First-principles data

crystal & space group & case & experiment & functional & remark & result \\
\hline
InAs & - & (001) biaxial strain, ε = -0.8% & unstrained InAs (F-43m): volume 27.79 Å³/atom (diffraction) & PBEsol & - & volume 28.6 Å³/atom \\
corundum V2O3 & R-3c & +2.4% uniaxial strain along [0001] & - & r²SCAN+rVV10 & doubtful & density of states within about 0.2 eV of the Fermi level 0.513 states/eV per atom; spin polarisation near the Fermi level 36.97 % \\
CsGeCl3 & No. 160 & - & - & PBEsol & - & mean electron mass 0.49 m_e \\
BiSbSe3 & No. 9 & - & - & r2SCAN & doubtful: it relaxed to a cell whose proportions differ from the given one's by over 8% & energy of formation -0.28 eV/atom \\
Sr2HfRuO6 & I4/m & - & - & PBEsol & - & net moment 0.20 μB/atom \\
TaNbN2 & No. 44 & - & - & PBE & - & volume 10.9 Å³/atom \\
HgMgSe2 & No. 156 & - & - & PBE & - & energy of formation -0.74 eV/atom \\
ZnZrH6 & No. 166 & 10 GPa & - & PBEsol & - & volume 6.1 Å³/atom \\
rock-salt LaP & - & - & a = 6.01 Å (rock-salt), density 5.18 g/cm³ (cubic, theoretical density) & PBEsol & - & lattice constant a 5.981 Å; density 5.274 g/cm³; mean distance to the nearest neighbour 2.990 Å; shortest distance from La to its first shell of neighbours 2.990 Å; longest distance from La to its first shell of neighbours 2.990 Å \\
MgHgS2 & No. 115 & (001) biaxial strain, ε = -1.2% & - & PBEsol & doubtful & mean electronic relative permittivity 6.420; long-wavelength refractive index (mean over directions) 2.534 \\
CoPt3Ge2Si2 & No. 99 & - & - & PBE & - & density of states within about 0.2 eV of the Fermi level 0.219 states/eV per atom \\
hexagonal diamond Si & No. 194 & +1.2% [1-100] uniaxial strain & unstrained Si (4-layer polytype, P63/mmc): highest zone-centre phonon 516 cm⁻¹ (powder, Raman at room temperature) & PBE & without LO-TO splitting & top optical phonon 496 cm-1 \\
B2 ScAg & Pm-3m & - & - & LDA & - & density of states within about 0.2 eV of the Fermi level 0.866 states/eV per atom; mean Fermi velocity 4.332 10⁵ m/s; shear modulus (Hill average) 31.43 GPa; Young's modulus (Hill average) 85.51 GPa; elastic constant C11 122.6 GPa; elastic constant C12 91.73 GPa \\
Zn3CdSn2O8 & No. 6 & -2.4% [001] uniaxial strain & - & PBEsol & - & volume 11.9 Å³/atom \\
HfZrO4 & No. 115 & +1.6% [001] uniaxial strain & - & HSE06@PBE & - & calculated band gap 6.32 eV \\
ferroelectric NaNO2 & - & - & optical gap 3.22 eV (77 K, optical absorption onset) & GW (G0W0 from PBE) & - & calculated smallest direct gap 6.804 eV \\
GaAl3P2As2 & No. 6 & +2% biaxial strain in (001), no Poisson relaxation & - & PBE & - & mean distance to the nearest neighbour 2.432 Å; shortest distance from P to its first shell of neighbours 2.403 Å; longest distance from P to its first shell of neighbours 2.455 Å \\
AgAsS2 & No. 166 & - & - & MACE-MPA-0 (machine-learned potential) & - & energy of formation -0.04 eV/atom \\
BC2P & No. 25 & - & - & SevenNet-l3i5 (machine-learned potential) & doubtful: it relaxed to a cell whose proportions differ from the given one's by over 8% & shear modulus (Hill average) 156.5 GPa; Young's modulus (Hill average) 376.3 GPa; Poisson's ratio (Hill average) 0.202; Vickers hardness (empirical estimate) 23.63 GPa; longitudinal speed of sound in a polycrystal 11.39 km/s; transverse speed of sound in a polycrystal 6.962 km/s \\
B1 HfC & - & (001) biaxial strain, ε = -3% & - & r2SCAN & - & density of states within about 0.2 eV of the Fermi level 0.122 states/eV per atom \\
beta-Ge3N4 & No. 176 & +0.8% [0001] uniaxial strain & - & HSE06@PBE & - & calculated band gap 3.27 eV \\
Pt2Ni2SiGe3 & No. 6 & (001) biaxial strain, ε = -1.5% & - & PET-OMat-S (machine-learned potential) & - & energy relative to the unstrained cell 4.354 meV/atom; mean in-plane stress, positive in tension -3.172 GPa \\
As2OSe2 & No. 129 & - & - & LDA & without LO-TO splitting & top optical phonon 439 cm-1 \\
SnF2 & No. 92 & (110) biaxial strain, ε = -1% & - & PBE & - & lowest optical phonon at the zone centre (negative if imaginary) 33.91 cm⁻¹; mean electronic relative permittivity 3.265; long-wavelength refractive index (mean over directions) 1.807 \\